DFT results

1. cubic Ti8N7 in P4332, #212: PBEsol density 5.37 g/cm³, energy above competing phases 3 meV/atom, states at Fermi level 0.44 per eV per atom
2. rhombohedral Ca3(AsO4)2 (calcium orthoarsenate) in R-3m, #166: r²SCAN energy of formation -2.47 eV per atom [experiment: Ca3(AsO4)2 (R3c): formation enthalpy = -3298.7 kJ/mol (single crystal, 298 K)]
3. monoclinic B37N35 in Pm, #6: r²SCAN bulk modulus 117 GPa
4. trigonal W3TaHf2 in P-3m1, #164, (01-12) facet: r²SCAN surface energy 2.51 J/m²
5. ZrFeCo in Imma, (010) surface: r²SCAN surface energy 2.34 J/m²
6. Y12Co35PtB24 in Cmmm: r²SCAN bulk modulus 207 GPa
7. orthorhombic UCuCsTeSe2 in Cmcm, #63: r2SCAN+rVV10 largest atomic moment 2.05 μB, magnetisation 0.00 T, lead of parallel spins over the best other order -3 meV per magnetic atom
8. herzenbergite (stannous sulfide): r2SCAN+rVV10 net moment 0.00 μB per atom
9. monoclinic Zn7Fe40Ti in Cm, #8: r²SCAN energy of formation 0.00 eV per atom
10. orthorhombic CaGe in Cmcm, #63, (0 1 0) facet: r²SCAN work function 1.99 eV
11. hexagonal Cu9Ca2CsAs5 in P-6m2, #187: PBEsol volume 17.6 Å³ per atom
12. TbMg2 in P63/mmc: r²SCAN bulk modulus 44 GPa
13. tetragonal GaZnNi2 in P4/mmm, #123: r²SCAN density 8.92 g/cm³, energy above competing phases 15 meV/atom, cohesive energy 3.72 eV/atom, states at Fermi level 0.50 per eV per atom
14. NiTe in P4/nmm: PBEsol volume 19.6 Å³ per atom [experiment: NiTe (P63/mmc): volume = 18.15 Å³/atom (diffraction)]
15. rhombohedral LuKO2 in R-3m, #166: r²SCAN shear modulus 61 GPa, Young's modulus 151 GPa
16. tetragonal Ir2KB2 in I4/mmm, #139: r2SCAN+rVV10 density 8.27 g/cm³, energy above competing phases -49 meV/atom, cohesive energy 6.02 eV/atom, states at Fermi level 0.24 per eV per atom